Simulation summary

Formula & Space group & Case & experiment & Theory & Volume [Å³ per atom] \\
\hline
TiSnS4 & Imma & at 1 GPa & - & PBE & 22.1 \\
orthorhombic PtPdSn8 & C222 & -1% uniaxial strain along [100] & - & PBEsol & 23.3 \\
trigonal GeSi7C7Sn & P3m1 & +1% uniaxial strain along [0001] & - & GFN1-xTB (tight binding) & 12.7 \\
Co3Cd4 & C2/m & - & - & PBE & 17.1 \\
chalcopyrite zinc germanium arsenide & I-42d & -0.5% biaxial strain in the (110) plane & unstrained ZnGeAs2 (I-42d): volume 22.40 Å³/atom (diffraction) & PBE+D3(BJ) & 23.1 \\
LiCuMnF6 & P42nm & - & - & PBE+U & 11.4 \\
PtAgGa4 & P4/mmm & - & - & PBE & 19.8 \\
monoclinic Fe2Ni5 & C2/m & +1.5% biaxial strain in the (001) plane & - & SevenNet-l3i5 (machine-learned potential) & 11.1 \\
rhombohedral FePtNi2 & R-3m & -0.5% uniaxial strain along [0001] & - & SevenNet-l3i5 (machine-learned potential) & 12.5 \\
BaMnPAs & I4/mmm & - & - & PBEsol & 22.1 \\
PtCuAl2 & P2/m & +1.5% biaxial strain in the (001) plane & - & MACE-MPA-0 (machine-learned potential) & 14.5 \\
TaRu2Ag & Fm-3m & at 10 GPa & - & PBE & 15.1 \\
In4Sb3I3 & P2/m & -0.75% biaxial strain in the (001) plane & - & PBEsol & 32.8 \\
trigonal Al2NP & P3m1 & - & - & PBE & 15.2 \\
beta-FeB & Pnma & -1.5% biaxial strain in the (001) plane & unstrained FeB (Pnma): volume 8.23 Å³/atom (300 K, diffraction) & PET-OMat-S (machine-learned potential) & 7.8 \\
CuAu-type MgIn & - & +1% biaxial strain in the (110) plane & unstrained MgIn (P4/mmm): volume 23.03 Å³/atom (diffraction) & AM05 & 23.1 \\
CuAu-I AlInAs2 & - & +1.6% uniaxial strain along [110] & - & PBEsol & 25.5 \\
3R-copper aluminum oxide & - & - & volume 10.04 Å³/atom (diffraction) & rigid-ion Morse (force field) & 9.8 \\
Y2Sc2GaN5 & R3m & - & - & PBEsol & 12.1 \\
monoclinic Ag7CuNi4Sn4 & Pm & - & - & PBE & 16.9 \\
trigonal Te & P3121 & -2.4% biaxial strain in the (0001) plane & unstrained Te (P3121): volume 33.99 Å³/atom (diffraction) & PET-OMat-S+D3(BJ) (machine-learned potential) & 32.2 \\
cubic cadmium telluride & - & +1% uniaxial strain along [111] & unstrained CdTe (F-43m): volume 34.01 Å³/atom (diffraction) & PBE & 37.0 \\
monoclinic sodium hydroxide & - & +1.6% uniaxial strain along [001] & unstrained NaOH (P21/m): volume 10.98 Å³/atom (diffraction) & PBE & 11.4 \\
cubic CsMoF3 & Pm-3m & - & - & PBE & 16.8 \\
trigonal Ge5Si2C & P3m1 & +1% biaxial strain in the (0001) plane & - & LDA & 19.2 \\
hexagonal ScVAlC & P-6m2 & -2% uniaxial strain along [11-20] & - & PET-OMat-S (machine-learned potential) & 14.2 \\
orthorhombic Pr2Fe4Ge5 & Ibam & - & - & PBE & 17.5 \\
orthorhombic FeCoPtNi & Pmmm & -0.8% biaxial strain in the (001) plane & - & EAM (force field) & 11.7 \\
orthorhombic zirconium disulfide & Pca21 & - & - & PET-MAD-S 1.6 (machine-learned potential) & 20.2 \\
rhombohedral ZrTaSi2 & R-3m & - & - & SCAN & 18.0 \\
orthorhombic Sr3ZrHfTiO9 & Amm2 & at 12 GPa & - & r2SCAN & 12.6 \\
rhombohedral PbZn4SeTe4 & R3m & - & - & MACE-MPA-0 (machine-learned potential) & 31.4 \\